{"formula": "LiCaSc₂C₄", "sg": "Immm, orthorhombic", "xc": "DFT (r2SCAN)", "average volume per atom [A^3/atom]": 12.8}
{"formula": "CsHf₂O₃F₃", "sg": "F-43m, cubic", "xc": "a learned potential, which relaxed it where DFT didn't", "MLIP-relaxed volume [A^3/atom]": 17.86, "MLIP formation energy of the MLIP-relaxed structure [eV per atom]": -3.712, "ΔE_hull from MLFF-only structural relaxation [meV/atom]": 93}
{"formula": "KSnSb", "sg": "R-3m, rhombohedral", "xc": "hybrid DFT (HSE06)", "calculated smallest direct gap [eV]": 0.89}
{"formula": "LaOS", "sg": "C2/m", "xc": "derived from G0W0 from r2SCAN", "calculated G0W0 band gap [eV]": 3.87, "lab value": "LaOS (Cmce): optical gap = 2.56 eV (the onset of absorption within the sulphur pairs, at an unstated temperature, by diffuse reflectance, on a powder)"}
{"formula": "moncheite (PtTe₂)", "xc": "DFT (r2SCAN)", "ΔH_f [eV per atom]": -0.43, "lab value": "formation enthalpy = -14 kcal/mol (298 K)"}
{"formula": "(NF₃)(BrF₅)", "sg": "Cm, monoclinic", "xc": "r2SCAN+D4", "density [g/cm3]": 2.84, "formation energy ΔE_cp relative to the most competing phases [meV/atom]": 7}
{"formula": "HgSb₂S₄", "sg": "C2/m, monoclinic", "xc": "DFT (r2SCAN)", "average volume per atom [A^3/atom]": 26.4}
{"formula": "La₃Ge₂Cl", "sg": "Immm, orthorhombic", "xc": "DFT (r2SCAN)", "total magnetic moment per atom [μ_B/atom]": 0.00}
{"formula": "SrTl₃", "sg": "P6₃/mmc, hexagonal", "xc": "DFT (r2SCAN)", "ΔH_f [eV per atom]": -0.32}
{"formula": "RePt₄", "sg": "I4/m, tetragonal", "xc": "DFT (r2SCAN)", "electron velocity at the Fermi level [10⁵ m/s]": 3.90}
{"formula": "PNO₅", "sg": "Pnma, orthorhombic", "xc": "r2SCAN+rVV10", "total magnetic moment per atom [μ_B/atom]": 0.00}
{"formula": "Bi₂HgSe₂Cl₄", "sg": "P2₁/c, monoclinic", "xc": "DFT (r2SCAN)", "electronic contribution to the dielectric constant": 6.28, "lowest zone-center optical phonon frequency [cm⁻¹]": 17, "highest phonon frequency at Γ with the non-analytical term correction [cm⁻¹]": 249, "mean polar phonon frequency [cm⁻¹]": 19}
{"formula": "LiSrAl3N4", "sg": "P-1", "xc": "DFT (r2SCAN)", "total magnetic moment per atom [μ_B/atom]": 0.00}
{"formula": "InSeCl", "sg": "Cm, monoclinic", "xc": "HSE06+D3", "calculated smallest direct gap [eV]": 2.98, "density [g/cm3]": 5.06, "formation energy ΔE_cp relative to the most competing phases [meV/atom]": 12, "lab value": "InSeCl (CdCl2 type, R-3m): density = 4.52 g/cm³ (experimental density, not X-ray)"}
{"formula": "Hg₂As₃Cl", "sg": "C2/c, monoclinic", "xc": "DFT (r2SCAN)", "electronic contribution to the dielectric constant": 10.90}
{"formula": "Te₆O₁₁Cl₂", "sg": "P2₁, monoclinic", "xc": "DFT (r2SCAN)", "static relative permittivity": 16.9}